Simulation summary

scandium nickel phosphide (ScNi<sub>4</sub>P<sub>2</sub>) in No. 136, (211) face, spin-restricted; r2SCAN meta-GGA; vacuum work function 4.51 eV
manganese nickel phosphide (Mn<sub>3</sub>NiP<sub>2</sub>) in No. 189; Meep, on r²SCAN; photomask dense-line image contrast 96.6 %; two-pitch best-focus delta of the mask 5.3 nm
Na2NbO2(AsO4) in C2/c; r²SCANh; calculated direct band gap 4.78 eV; calculated fundamental gap including spin–orbit effects 4.77 eV; ρ 3.81 g/cm3; ΔE vs. competing phases -11 meV atom⁻¹
gallium aluminum nitride (GaAl<sub>2</sub>N<sub>3</sub>) in No. 36; r²SCAN, of the electrons alone, at long wavelengths; double refraction 0.038; refractive index 2.137 [experimental value: GaAl2N3 (alloy, P63mc): refractive index 2.174 (film, in the basal plane, prism coupling at 632.8 nm)]
plutonium niobium oxide (PuNbO<sub>4</sub>) in No. 15; r2SCAN meta-GGA; calculated bandgap 0.73 eV
Ag<sub>2</sub>Mg<sub>2</sub>TeO<sub>6</sub> in No. 12; r2SCAN meta-GGA; E<sub>form</sub> -1.59 eV per atom
AuPb in P63/mmc; r2SCAN meta-GGA; ρ 13.18 g/cm3; ΔE vs. competing phases -25 meV atom⁻¹; cohesive energy per atom 3.23 eV per atom; density of states at the Fermi level 0.34 per eV per atom
Cu<sub>2</sub>BeGeTe<sub>4</sub> in No. 82, (112) face; r²SCAN+rVV10 (remark: may be polar); surface energy 0.56 J m⁻²